With r2SCAN+SOC, we obtain for Al substituting for In (12-fold site) in BaPt4In6 in P-6m2 (1 in 18) a density of states within about 0.4 eV of the Fermi level of 0.345 states/eV per atom.
Calculations on Ru_Si in CaF2-type NiSi2 (substitution level 1/16) with GGA-PBEsol yield a density of states within about 0.4 eV of the Fermi level of 0.370 states/eV per atom.
Calculations on Fe3Ni3Pd2 in Cmmm with GGA-PBEsol yield a density of states within about 0.4 eV of the Fermi level of 0.850 states/eV per atom, a spin polarisation near the Fermi level of -56.84 %, a largest spin moment on one atom of 2.861 μB, a magnetocrystalline anisotropy (positive for an easy axis) of 0.003 meV/atom, a magnetocrystalline anisotropy per volume (positive for an easy axis) of 0.043 MJ/m³ and an orbital moment of the most magnetic element of 0.052 μB.
With GGA-PBEsol, we obtain for La2Rh3CuGa4 in P-4m2 a density of states within about 0.4 eV of the Fermi level of 0.699 states/eV per atom.
Calculations on Gd substituting for Y (15-fold site) in Y5Si3 in P63/mcm (1 in 20) with r²SCAN yield a density of states within about 0.4 eV of the Fermi level of 0.555 states/eV per atom, a spin polarisation near the Fermi level of 2.70 %, a net spin moment of the cell of 7.953 μB and a largest spin moment on one atom of 7.299 μB.
Calculations on Y6GeTe3Se2 in C2/m with GGA-PBEsol yield a density of states within about 0.4 eV of the Fermi level of 0.399 states/eV per atom.
With LDA, we obtain for Sn2Ni4SeS5 in Cm a density of states within about 0.4 eV of the Fermi level of 0.557 states/eV per atom.
With HSE12s, we obtain for Pb_In in AuAg2In in P4/mmm (substitution level 1/8) a density of states within about 0.4 eV of the Fermi level of 0.279 states/eV per atom.
Calculations on Sc_In in AgInSe2 in R-3m (substitution level 1/7) with GGA-PBEsol yield a density of states within about 0.4 eV of the Fermi level of 0.325 states/eV per atom.
With TM, we obtain for Mg3CdCu6Si2 in P3m1 (remark: doubtful) a density of states within about 0.4 eV of the Fermi level of 0.224 states/eV per atom.
With LDA, we obtain for Mn_Mg (7-fold site) in Mg4PdZn2 in R-3m (substitution level 1/16) a density of states within about 0.4 eV of the Fermi level of 0.386 states/eV per atom, a spin polarisation near the Fermi level of -13.41 %, a net spin moment of the cell of 3.839 μB and a largest spin moment on one atom of 3.571 μB.
Calculations on K_Sr (12-fold site) in Sr3In11 in C2/m (substitution level 1/6) with r²SCAN yield a density of states within about 0.4 eV of the Fermi level of 0.360 states/eV per atom.
Calculations on Mn3Sn in Fm-3m with r²SCAN (remark: not the ground state) yield a density of states within about 0.4 eV of the Fermi level of 0.819 states/eV per atom, a spin polarisation near the Fermi level of -56.71 % and a largest spin moment on one atom of 3.829 μB. As measured, Mn3Sn (P63/mmc) has an ordered moment of 3 μB (for Mn, by neutron diffraction).
With HSE, we obtain for Ni5Al in Pmmn a density of states within about 0.4 eV of the Fermi level of 0.392 states/eV per atom, a spin polarisation near the Fermi level of -32.63 % and a largest spin moment on one atom of 0.795 μB.
Calculations on V substituting for Ti in δ′-Ti2N in I41/amd (25% V) with LDA yield a density of states within about 0.4 eV of the Fermi level of 0.577 states/eV per atom.
Calculations on Cd substituting for Ga (site 2 of 5) in Y2PdGa7 in P-4m2 (1 in 28) with vdW-DF3-opt1 yield a density of states within about 0.4 eV of the Fermi level of 0.314 states/eV per atom.